Ba3Sn2O7 (space group I4/mmm) was studied in r2SCANh, where its calculated Eg^dir equals 3.88 eV, its crystallographic density Dx equals 6.87 g/cm3 and its energy relative to competing phases equals -1 meV/atom.

When Ag2S (α, P21/c) is measured, the band gap is 0.9 eV (bulk, approximate value). Ag2S (space group Cmcm) was studied in r2SCAN+rVV10, where its calculated Eg^dir equals 1.43 eV.

Within hybrid DFT (HSE06), GaBa2GeN (space group P2_1/m) is found to have a calculated Eg^dir of 0.80 eV.

orthorhombic lanthanum indate (space group Pnma) was studied in hybrid DFT (HSE06), where its calculated Eg^dir equals 4.34 eV, its crystallographic density Dx equals 7.16 g/cm3 and its energy relative to competing phases equals -15 meV/atom.

In experiments on GaAs0.5P0.5 (alloy, F-43m), the band gap is 2.0 eV (300 K). In experiments on GaAs0.5P0.5 (alloy, F-43m), the smallest direct gap is 2.04 eV (polycrystal, 1e+17 carriers per cm³, 300 K, electroreflectance). Within HSE06+D3, CuPt-ordered GaAs0.5P0.5 (space group R3m) is found to have a calculated Eg^dir of 2.02 eV, a calculated band gap with SOC of 1.87 eV, a crystallographic density Dx of 4.89 g/cm3 and an energy relative to competing phases of 12 meV/atom.

Within hybrid DFT (HSE06), RbBa2Ta3O10 (space group P4/mmm) is found to have a calculated Eg^dir of 3.84 eV.

In the lab, Ba2YGaTe5 (Cmc21) shows a band gap of 1.08 eV (powder, diffuse reflectance). Ba2YGaTe5 (space group Cmc21) was studied in hybrid DFT (HSE06), where its calculated Eg^dir equals 1.15 eV.

Experimentally, LiF (Fm-3m) has an optical gap of 12.6 eV (lowest exciton) and a density of 2.6 g/cm³ (rock-salt). Within r2SCAN0, LiF (space group Fm-3m) is found to have a calculated Eg^dir of 13.31 eV, a crystallographic density Dx of 2.78 g/cm3 and an energy relative to competing phases of -782 meV/atom.

Within hybrid DFT (HSE06), NaB3H8 (space group Pmn21) is found to have a calculated Eg^dir of 7.05 eV.

YLiSiO4 (space group P2_1/c) was studied in hybrid DFT (HSE06), where its calculated Eg^dir equals 6.98 eV.

Experimentally, In0.5Ga0.5N (alloy, wurtzite, P63mc) has a band gap of 1.75 eV (film, 295 K, optical absorption). Within hybrid DFT (HSE06), InGaN2 (space group P3m1) is found to have a calculated Eg^dir of 1.45 eV, a calculated band gap with SOC of 1.44 eV, a crystallographic density Dx of 6.59 g/cm3 and an energy relative to competing phases of 119 meV/atom.

In2TeO6 (indium tellurate) (space group P4_2/mnm) was studied in hybrid DFT (HSE06), where its calculated Eg^dir equals 2.45 eV.

In experiments on LaAs2 (high-temperature LaAs2 type (above 750 C), C2/c), the density is 6.389 g/cm³ (B2/b setting, gamma = 135.16 deg, X-ray diffraction). Within hybrid DFT (HSE06), LaAs2 (space group P21/c) is found to have a calculated Eg^dir of 1.23 eV, a calculated band gap with SOC of 0.41 eV, a crystallographic density Dx of 6.37 g/cm3 and an energy relative to competing phases of -14 meV/atom.

WIn2O6 (space group P4_2/mnm) was studied in hybrid DFT (HSE06), where its calculated Eg^dir equals 3.12 eV, its calculated band gap with SOC equals 3.11 eV, its crystallographic density Dx equals 7.66 g/cm3 and its energy relative to competing phases equals 56 meV/atom.

When CaAl2O4 (P21/c) is measured, the density is 2.98 g/cm³. CaAl2O4 (monocalcium aluminate) (space group P2_1) was studied in r2SCANh, where its calculated Eg^dir equals 5.97 eV, its crystallographic density Dx equals 2.96 g/cm3 and its energy relative to competing phases equals 18 meV/atom.

AlGeTe3 (space group P-31m) was studied in r2SCAN+D4, where its calculated Eg^dir equals 1.54 eV.

Ge3TeSe2 (space group P3m1) was studied in hybrid DFT (HSE06), where its calculated Eg^dir equals 0.82 eV.

In experiments on Cd0.8Zn0.2Te (alloy, F-43m), the optical gap is 1.57 eV (300 K, transmission cut-on energy, optical transmission). ordered Cd0.8Zn0.2Te (space group I-4) was studied in r2SCAN+rVV10, where its calculated Eg^dir equals 1.28 eV.

Within hybrid DFT (HSE06), Al4ZnAs4Se (space group R3m) is found to have a calculated Eg^dir of 2.44 eV, a crystallographic density Dx of 3.98 g/cm3 and an energy relative to competing phases of 5 meV/atom.

Nb2ScO6 (space group P4_2/mnm) was studied in r2SCAN0, where its calculated Eg^dir equals 2.26 eV, its crystallographic density Dx equals 5.16 g/cm3 and its energy relative to competing phases equals 45 meV/atom.

Within hybrid DFT (HSE06), Cu2GeSeS2 (space group Cc) is found to have a calculated Eg^dir of 1.09 eV and a calculated band gap with SOC of 1.08 eV.

Cu2MgGeSe4 (space group I-42m) was studied in hybrid DFT (HSE06), where its calculated Eg^dir equals 1.26 eV and its calculated band gap with SOC equals 1.18 eV.

ScAl3N4 (space group Cm) was studied in hybrid DFT (HSE06), where its calculated Eg^dir equals 5.10 eV, its crystallographic density Dx equals 3.34 g/cm3 and its energy relative to competing phases equals 156 meV/atom.

Within DFT (r2SCAN), CuNa2O2 (space group Cmc2_1) is found to have a calculated Eg^dir of 1.47 eV.